formula, symmetry, system, observed, theory, remark, result
bcc Mo, -, -, "C44 110 GPa (single crystal, 293 K, ultrasonic), Poisson's ratio 0.293 (bcc), longitudinal speed of sound 6250 m/s (298 K), transverse speed of sound 3350 m/s, or 3.35 km/s (bcc), Debye temperature 375 K (calorimetric, fit at T near theta/2)", LDA, -, elastic modulus C44 115.1 GPa; ν_VRH 0.304; isotropic aggregate VP 6.732 km/s; isotropic aggregate VS 3.571 km/s; Debye temperature from elastic constants 480.0 K
LiCuCl2, P4/mmm, -, -, SevenNet-l3i5 (machine-learned potential), -, elastic modulus C44 21.51 GPa
GaScCuO4, R3m, -, -, SevenNet-l3i5 (machine-learned potential), -, elastic modulus C44 40.44 GPa; ν_VRH 0.377; isotropic aggregate VP 6.719 km/s; isotropic aggregate VS 2.986 km/s; Debye temperature from elastic constants 443.0 K
L12 NbZn3, Pm-3m, -, -, PBEsol, -, "elastic modulus C44 100.8 GPa; Drude ħω_p (rms average over x, y and z) 4.593 eV; orientation-averaged ρλ product 14.64 10⁻¹⁶ Ω m²; ν_VRH 0.257; isotropic aggregate VP 5.493 km/s; isotropic aggregate VS 3.141 km/s"
CoAl, Pm-3m, on the lattice of RuAl, "unstrained CoAl (Pm-3m): Debye temperature 630 K (calorimetric, adiabatic low-temperature calorimetry)", r²SCAN, -, elastic modulus C44 94.22 GPa; largest local magnetic moment (spin contribution) 0.505 Bohr magnetons; isotropic aggregate VP 5.022 km/s; isotropic aggregate VS 3.265 km/s; Debye temperature from elastic constants 450.4 K
Nd2TiAlO6, P4/mmm, -, -, MACE-MPA-0 (machine-learned potential), not the ground state, elastic modulus C44 90.33 GPa; ν_VRH 0.285; isotropic aggregate VP 6.881 km/s; isotropic aggregate VS 3.771 km/s; Debye temperature from elastic constants 553.9 K
GaScO3, P63cm, -, -, r²SCAN, -, elastic modulus C44 119.2 GPa; ν_VRH 0.298; isotropic aggregate VP 8.030 km/s; isotropic aggregate VS 4.306 km/s; Debye temperature from elastic constants 646.4 K
fcc Ir, Fm-3m, -, "C44 256 GPa (single crystal, 300 K), Poisson's ratio 0.26 (fcc, 298 K, annealed), longitudinal speed of sound 5285 m/s (polycrystal, 293 K), transverse speed of sound 3050 m/s (fcc), Debye temperature 420 K (calorimetric, fit of specific heat)", PBE, -, elastic modulus C44 256.8 GPa; ν_VRH 0.238; isotropic aggregate VP 5.410 km/s; isotropic aggregate VS 3.172 km/s; Debye temperature from elastic constants 429.4 K
Ni4GeSi3, R3, -, -, PET-OMat-S (machine-learned potential), -, elastic modulus C44 24.61 GPa
CuAu-I ordered GaInAs2, P-4m2, -, -, PBEsol, doubtful, elastic modulus C44 41.75 GPa; ν_VRH 0.289; empirically estimated Vickers hardness 4.560 GPa; isotropic aggregate VP 4.309 km/s; isotropic aggregate VS 2.348 km/s; Debye temperature from elastic constants 265.5 K
Sb, Pm-3m, -, -, PBEsol, -, elastic modulus C44 9.07 GPa
Cu3Co, P-6m2, -, -, EAM (force field), -, elastic modulus C44 37.46 GPa; ν_VRH 0.334; isotropic aggregate VP 4.865 km/s; isotropic aggregate VS 2.429 km/s; Debye temperature from elastic constants 356.9 K
CaPb2PSb, P3m1, -, -, PET-MAD-S 1.6 (machine-learned potential), -, elastic modulus C44 3.31 GPa
HfGeO4, I41md, -, -, MACE-MPA-0 (machine-learned potential), -, elastic modulus C44 104.7 GPa; ν_VRH 0.286; isotropic aggregate VP 6.304 km/s; isotropic aggregate VS 3.452 km/s; Debye temperature from elastic constants 511.9 K
fcc Ru, -, -, "Ru (P63/mmc): longitudinal speed of sound 6.78 km/s (single crystal, 295 K), transverse speed of sound 3668 m/s, or 3.668 km/s (polycrystal, 293 K), Debye temperature 600 K (0 K); Ru (hcp, P63/mmc): Poisson's ratio 0.25 (298 K, annealed)", PBEsol, -, elastic modulus C44 268.1 GPa; ν_VRH 0.256; isotropic aggregate VP 7.006 km/s; isotropic aggregate VS 4.010 km/s; Debye temperature from elastic constants 556.8 K
SnPdAg, I4/mmm, -, -, PET-OMat-S (machine-learned potential), -, elastic modulus C44 27.22 GPa; ν_VRH 0.362; isotropic aggregate VP 3.666 km/s; isotropic aggregate VS 1.706 km/s; Debye temperature from elastic constants 213.4 K
ZnCdMgO3, P3m1, -, -, MACE-MPA-0 (machine-learned potential), -, elastic modulus C44 26.10 GPa
AlGaSb2, P3m1, -, "Al0.5Ga0.5Sb (alloy, F-43m): Knoop hardness 335 kgf/mm² (polycrystal)", PBE, -, elastic modulus C44 22.97 GPa; ν_VRH 0.250; empirically estimated Vickers hardness 4.246 GPa; isotropic aggregate VP 4.243 km/s; isotropic aggregate VS 2.449 km/s; Debye temperature from elastic constants 260.1 K
Cd2HgZnS4, P3m1, P3m1 order with 30% unlike pairs, -, Stillinger-Weber (force field), -, elastic modulus C44 30.53 GPa; maximum zone-centre phonon frequency ω_max of the modelled cell 441.4 cm-1; energy per atom referenced to the P3m1-ordered phase with 20% unlike pairs 0.942 meV atom⁻¹
WS3, Pm-3m, -, -, AM05, -, elastic modulus C44 23.60 GPa; ν_VRH 0.314; isotropic aggregate VP 5.883 km/s; isotropic aggregate VS 3.066 km/s; Debye temperature from elastic constants 349.6 K
AlGa4InAs6, P3m1, -, -, PET-MAD-S 1.6 (machine-learned potential), -, elastic modulus C44 30.11 GPa
Al3As2Sb, I-4m2, -, -, SevenNet-0 (machine-learned potential), -, elastic modulus C44 30.53 GPa; ν_VRH 0.319; empirically estimated Vickers hardness 3.750 GPa; isotropic aggregate VP 4.935 km/s; isotropic aggregate VS 2.546 km/s; Debye temperature from elastic constants 288.5 K
PbTiSr2O6, P4/mmm, -, -, MACE-MPA-0 (machine-learned potential), -, elastic modulus C44 62.41 GPa
SnGeS2, P4/mmm, -, -, PBE, doubtful, elastic modulus C44 24.91 GPa; ν_VRH 0.237; isotropic aggregate VP 4.809 km/s; isotropic aggregate VS 2.823 km/s; Debye temperature from elastic constants 328.0 K
BiInCs2Cl6, P4/mmm, -, -, MACE-MPA-0 (machine-learned potential), -, elastic modulus C44 2.51 GPa; ν_VRH 0.347; isotropic aggregate VP 2.799 km/s; isotropic aggregate VS 1.353 km/s; Debye temperature from elastic constants 136.3 K
B5P3As2, R3m, -, -, MACE-MPA-0 (machine-learned potential), -, elastic modulus C44 83.49 GPa; ν_VRH 0.266; empirically estimated Vickers hardness 14.08 GPa; isotropic aggregate VP 8.639 km/s; isotropic aggregate VS 4.875 km/s; Debye temperature from elastic constants 694.6 K
Na2ClBr, R-3m, -, -, SevenNet-0 (machine-learned potential), -, elastic modulus C44 13.38 GPa; ν_VRH 0.264; isotropic aggregate VP 3.740 km/s; isotropic aggregate VS 2.117 km/s; Debye temperature from elastic constants 239.0 K
CsGeCl3, R3m, -, -, PET-OMAD-S (machine-learned potential), -, elastic modulus C44 11.43 GPa; ν_VRH 0.205; isotropic aggregate VP 2.545 km/s; isotropic aggregate VS 1.550 km/s; Debye temperature from elastic constants 164.4 K
Nb, Im-3m, -, "C44 29 GPa (bcc), Poisson's ratio 0.38 (annealed), longitudinal speed of sound 4.9 km/s (bcc), transverse speed of sound 2.1 km/s (polycrystal, 293 K), Debye temperature 277 K (calorimetric, low-temperature specific heat)", WC, -, elastic modulus C44 15.57 GPa; ν_VRH 0.428; isotropic aggregate VP 4.983 km/s; isotropic aggregate VS 1.772 km/s; Debye temperature from elastic constants 230.7 K
Pd9FeMn2, P4/mmm, -, -, SevenNet-0 (machine-learned potential), -, elastic modulus C44 56.27 GPa
2H-AgGaO2, P63/mmc, -, -, PET-OMAD-S (machine-learned potential), -, elastic modulus C44 13.88 GPa; ν_VRH 0.360
SnGaCo4Mn2, R-3m, -, -, MACE-MPA-0 (machine-learned potential), -, elastic modulus C44 69.79 GPa; ν_VRH 0.291; isotropic aggregate VP 5.564 km/s; isotropic aggregate VS 3.019 km/s; Debye temperature from elastic constants 430.4 K